DFT results

[PBEsol] CaInAsO (P6_3mc, hexagonal): lowest ω_opt(Γ) (< 0 if imaginary) = 48.18 1/cm
[r2SCAN] NbIrCo (P6_3/mmc, hexagonal), at p = 4 GPa: lowest ω_opt(Γ) (< 0 if imaginary) = 115.2 1/cm
[PBEsol] Ga3As2Sb (P3m1): lowest ω_opt(Γ) (< 0 if imaginary) = 44.18 1/cm, mean phonon thermal conductivity κ_ph at a temperature of 300 K = 19.94 W m⁻¹ K⁻¹, lattice thermal conductivity κ_⊥ (normal to c) at 300 K = 21.34 W m⁻¹ K⁻¹, κ_L,c(300 K) = 17.12 W m⁻¹ K⁻¹, average κ_L at 300 K (isotopically pure) = 20.33 W m⁻¹ K⁻¹
[r2SCAN] Sn5GeSi3C3 (Cm, monoclinic): lowest ω_opt(Γ) (< 0 if imaginary) = 73.35 1/cm
[PBEsol] LaYTl2S4 (P2/m, monoclinic): lowest ω_opt(Γ) (< 0 if imaginary) = 34.16 1/cm, direction-averaged optical dielectric constant = 7.465, orientationally averaged refractive index in the long-wavelength limit = 2.732
[MACE-MPA-0 (machine-learned potential)] TaFeIrZn (F-43m, cubic): lowest ω_opt(Γ) (< 0 if imaginary) = 148.3 1/cm
[MACE-MPA-0 (machine-learned potential)] CoNi3Cu2 (P3m1): lowest ω_opt(Γ) (< 0 if imaginary) = 69.60 1/cm
[PBEsol] BaTeO3 (P21/m): lowest ω_opt(Γ) (< 0 if imaginary) = 42.56 1/cm
[PBEsol] K3P (P63/mmc): lowest ω_opt(Γ) (< 0 if imaginary) = 59.55 1/cm
[PET-MAD-S 1.6 (machine-learned potential)] Cu2SiSTeSe (P2_1, monoclinic): lowest ω_opt(Γ) (< 0 if imaginary) = 48.42 1/cm
[PBEsol] Cu2GaAlO4 (P-3m1, trigonal), at p = 12 GPa: lowest ω_opt(Γ) (< 0 if imaginary) = 51.40 1/cm, mean phonon thermal conductivity κ_ph at a temperature of 300 K = 52.56 W m⁻¹ K⁻¹, lattice thermal conductivity κ_⊥ (normal to c) at 300 K = 48.34 W m⁻¹ K⁻¹, κ_L,c(300 K) = 61.00 W m⁻¹ K⁻¹, average κ_L at 300 K (isotopically pure) = 53.55 W m⁻¹ K⁻¹
[HSE06] LiAg2SbS4 (I-4, tetragonal), +1% strain applied along the [110] axis: lowest ω_opt(Γ) (< 0 if imaginary) = 34.16 1/cm
[BEEF-vdW] CdSnTeO6 (P312, trigonal): lowest ω_opt(Γ) (< 0 if imaginary) = 104.0 1/cm
[MACE-MPA-0 (machine-learned potential)] AuBO2 (I-42d, tetragonal): lowest ω_opt(Γ) (< 0 if imaginary) = 61.07 1/cm
[PET-OMat-S (machine-learned potential)] Ti5Fe (P4/mmm): lowest ω_opt(Γ) (< 0 if imaginary) = 91.38 1/cm
[r2SCAN+D3(BJ)] ordered PtSe1.5Te0.5 (P3m1, trigonal), +2% uniaxial deformation along [1-100], cell otherwise fixed: lowest ω_opt(Γ) (< 0 if imaginary) = 30.24 1/cm
[r2SCAN] CuCNSe (P6_3mc, hexagonal) (remark: doubtful: two programs disagree under PBEsol): lowest ω_opt(Γ) (< 0 if imaginary) = 20.12 1/cm
[PBEsol] Ba2GaNbO6 (Fm-3m, cubic): lowest ω_opt(Γ) (< 0 if imaginary) = 124.9 1/cm, direction-averaged optical dielectric constant = 5.139, orientationally averaged refractive index in the long-wavelength limit = 2.267, n_e − n_o = 0.000
[r2SCAN] CsTlSiCl5Br (Imm2, orthorhombic), with the lattice vectors of CsTlGeCl5Br: lowest ω_opt(Γ) (< 0 if imaginary) = 13.69 1/cm
[PBEsol] MgCdHgZnTe4 (Pm, monoclinic): lowest ω_opt(Γ) (< 0 if imaginary) = 26.08 1/cm
[r2SCAN] hexagonal GaN, under biaxial strain of +3% in the (10-10) plane, other dimensions fixed: lowest ω_opt(Γ) (< 0 if imaginary) = 142.4 1/cm, direction-averaged optical dielectric constant = 5.750, orientationally averaged refractive index in the long-wavelength limit = 2.398 [experiment: unstrained GaN (hexagonal, P63mc): electronic permittivity = 5.35 (298 K); unstrained GaN (wurtzite, P63mc): refractive index = 2.3 (infrared)]
[PET-MAD-S 1.6 (machine-learned potential)] ZnMoN2 (P63mc): lowest ω_opt(Γ) (< 0 if imaginary) = 56.71 1/cm
[HSE06] CoNi2Ga3 (P4/mmm): lowest ω_opt(Γ) (< 0 if imaginary) = 104.5 1/cm
[PBEsol] Ga4PAs2Sb (R3m, rhombohedral): lowest ω_opt(Γ) (< 0 if imaginary) = 40.63 1/cm, mean phonon thermal conductivity κ_ph at a temperature of 300 K = 19.28 W m⁻¹ K⁻¹, lattice thermal conductivity κ_⊥ (normal to c) at 300 K = 21.55 W m⁻¹ K⁻¹, κ_L,c(300 K) = 14.76 W m⁻¹ K⁻¹, average κ_L at 300 K (isotopically pure) = 19.70 W m⁻¹ K⁻¹
[r2SCAN] Ca2Rh3Ni (R-3m): lowest ω_opt(Γ) (< 0 if imaginary) = 102.8 1/cm
[r2SCAN] Ra2LaSbO6 (R-3, rhombohedral), +0.75% strain applied along the [11-20] axis: lowest ω_opt(Γ) (< 0 if imaginary) = 27.36 1/cm, direction-averaged optical dielectric constant = 4.063, orientationally averaged refractive index in the long-wavelength limit = 2.016
[MACE-MPA-0 (machine-learned potential)] Al3ScO6 (R-3): lowest ω_opt(Γ) (< 0 if imaginary) = 43.59 1/cm
[r2SCAN+D4] Ca3AsBrCl2 (P4/mmm, tetragonal), with the lattice vectors of Ca3SbBrCl2: lowest ω_opt(Γ) (< 0 if imaginary) = 44.07 1/cm, direction-averaged optical dielectric constant = 4.067, orientationally averaged refractive index in the long-wavelength limit = 2.017, n_e − n_o = -0.044
[PBEsol] ordered PbSe1.5S0.5 (Fmm2, orthorhombic): lowest ω_opt(Γ) (< 0 if imaginary) = -51.08 1/cm
[PBEsol] 6H-SiC: lowest ω_opt(Γ) (< 0 if imaginary) = 139.4 1/cm, direction-averaged optical dielectric constant = 7.183, orientationally averaged refractive index in the long-wavelength limit = 2.680, n_e − n_o = 0.047 [experiment: electronic permittivity = 6.52 (6H), refractive index = 2.67 (α, 6H), size of the birefringence = 0.043 (6-layer polytype, at 589 nm, Thibault's sodium-light value)]
[SevenNet-l3i5+D3(BJ) (machine-learned potential)] SrMg2Bi2 (I4/mmm, tetragonal), +2% (001) biaxial strain: lowest ω_opt(Γ) (< 0 if imaginary) = 30.57 1/cm
[PBEsol] MgHfN2 (P3m1, trigonal): lowest ω_opt(Γ) (< 0 if imaginary) = 141.3 1/cm